1. PtAuAg₂ in No. 166, (112̄0) face, film 5.6 angstroms in thickness: PET-OMat-S (machine-learned potential) E_surf 1.1 J/m^2
2. MgHg2S3 in Cm: hybrid DFT (HSE06) enthalpy of formation -0.7 eV/atom
3. HfZrV₄ in No. 216, neutral Vac_{V} center, simulation box of 24 atoms: DFT (r2SCAN) average outward displacement of the defect's nearest neighbors -0.150 Å, largest displacement of a host atom 0.184 Å
4. TiAgIn in No. 194: DFT (r2SCAN) near-Fermi-level density of states (DOS, window half-width ≈ 0.2 eV) 0.900 states/eV per atom
5. TaMoS3Se in Cm, sheet, 1 layer: rVV10 (remark: doubtful) work function 5.8 eV
6. Ag8Ge in C2/m: DFT-PBEsol (remark: doubtful) near-Fermi-level density of states (DOS, window half-width ≈ 0.4 eV) 0.256 states/eV per atom
7. Co₂Ge₃ in No. 15: DFT (r2SCAN) cell volume per atom 15 Å³ per atom
8. PtNi₂Ga in No. 119, (100) face, film 3.7 angstroms in thickness: hybrid DFT (HSE06) near-Fermi-level density of states (DOS, window half-width ≈ 0.2 eV) 0.488 states/eV per atom
9. RuNi₂Cu₂ in No. 166, (0001) face, film 10.2 angstroms in thickness: DFT (LDA) near-Fermi-level density of states (DOS, window half-width ≈ 0.2 eV) 0.843 states/eV per atom
10. SrS₂ (strontium disulfide) in No. 15: DFT (r2SCAN) computed maximum gap around the Fermi energy 1.746 eV, computed HOMO-LUMO energy gap ΔEHL 1.746 eV; vs experimental value: SrS2 (C2/c): band gap 2.47 eV (nanostructure, diffuse reflectance)
11. Lu₆TeO₁₂ in No. 148: r²SCAN+rVV10 (remark: doubtful: it includes the strain energy of another functional's geometry) enthalpy of formation -3.5 eV/atom
12. GeSb4S7 in P21/m, P substituting for S (site 6 of 7), 1 in 28: DD-RSH-CAM (remark: doubtful: a hybrid seldom loses a moment, so this one has probably kept a false state from its start) computed maximum gap around the Fermi energy 0.969 eV, computed HOMO-LUMO energy gap ΔEHL 0.000 eV, total spin magnetic moment of the cell 0.000 μB, largest on-site spin moment 0.000 μB